DFT results

Calculations on CsF₆Rh in R3̄ with r2SCAN yield a formation energy from the elements of -2.1 eV/atom.
Calculations on BaCu2Sn2 in C2/m (compare: mixture) with PBE yield an E_g (PBE) of 0.00 eV.
Calculations on Be(BF₄)₂ (beryllium tetrafluoroborate) in I4̄2d with HSE06 yield a calculated direct gap E_g^dir of 10.71 eV.
With r2SCAN, we obtain for InRbSb₄Zn₄ in I4 a formation energy from the elements of -0.1 eV/atom.
With r2SCAN, we obtain for Eu2H3Cl in P-3m1 a calculated direct gap E_g^dir of 0.48 eV.
With r2SCAN, we obtain for Ac₃Bi₂Sb in P4/nmm a magnetic moment per atom of 0.0 Bohr magnetons per atom.
Calculations on Be₂O₈P₂Sr in P321 with HSE06 yield a calculated bandgap of 7.6 eV.
With r2SCAN, we obtain for brannerite-type zinc metavanadate in C2/m a calculated bandgap of 2.6 eV. Experiment gives it a band gap of 2.09 eV (powder, diffuse reflectance).
With r2SCAN+U, we obtain for Ba₅F₁₀Mn₂Te₂ in R3̄m a magnetic moment per atom of 0.0 Bohr magnetons per atom.
Calculations on MnNSbTh in P4/nmm with r2SCAN+rVV10, Reuss's bound at 300 K yield a r2SCAN Reuss-averaged bulk modulus at 300 K of 71 GPa.
Calculations on S₄TaTl₃ in P4̄3m with HSE06 yield a calculated direct gap E_g^dir of 2.27 eV. When S4TaTl3 (I-43m) is measured, the band gap is 2.7 eV (optical absorption edge).
Calculations on Li7VN4 in P42/nmc with r2SCAN yield a formation energy from the elements of -0.9 eV/atom.
Calculations on EuLaMg in I4mm with PBE yield a cell volume per atom of 34 Å³ per atom.
With r2SCAN, we obtain for TaO in Pm-3m a density of 13.17 g cm⁻³, an E_coh per atom of 7.56 eV/atom and a N(E_F) of 0.266 per eV per atom.
With PBE, we obtain for AuLuPt in F4̄3m a cell volume per atom of 23 Å³ per atom.
With r2SCAN, we obtain for Ba₄Bi₃NaO₁₁ in I4mm a density of 7.21 g cm⁻³, a formation energy with respect to competing phases of 13 meV atom⁻¹ and an E_coh per atom of 4.53 eV/atom.
With r2SCAN+rVV10, we obtain for Y(OH)F2·H2O in Pnma a formation energy with respect to competing phases of 20 meV atom⁻¹.
With a learned potential, on a structure that the potential relaxed and DFT didn't, we obtain for CuLiNiSb in F4̄3m a MLIP-relaxed volume (no DFT relaxation) of 13.78 Å³ per atom, a MLIP formation energy (MLIP-relaxed structure, no DFT relaxation) of -0.291 eV/atom and a MLIP energy above competing phases (MLIP-relaxed structure, no DFT relaxation) of 80 meV atom⁻¹.
With r2SCAN, we obtain for GaGe₅LaMn₆ in Cm a density of 6.98 g cm⁻³, a formation energy with respect to competing phases of 136 meV atom⁻¹, an E_coh per atom of 3.72 eV/atom and a N(E_F) of 0.47 per eV per atom.
Calculations on Cs2CoGaO4 in P1 with r2SCAN+rVV10 yield a calculated direct gap E_g^dir of 0.61 eV.
Calculations on ordered K₀.₅Na₀.₅S in P6₃/mmc with HSE06's gap, shifted by Allen-Heine-Cardona theory (r2SCAN) and a learned potential's expansion (of a structure that only it relaxed) yield a band gap energy E_g at T = 300 K (phonons calculated with r2SCAN) of 1.96 eV.
With r2SCAN, we obtain for Cl₂F₂Th in C2/m a density of 5.44 g cm⁻³, a formation energy with respect to competing phases of 5 meV atom⁻¹ and an E_coh per atom of 5.53 eV/atom.
With r2SCAN, we obtain for InLiPt in Fdd2 a formation energy from the elements of -0.6 eV/atom.
With PBEsol, we obtain for TlSe-type thallium indium telluride in I4/mcm a magnetic moment per atom of 0.0 Bohr magnetons per atom.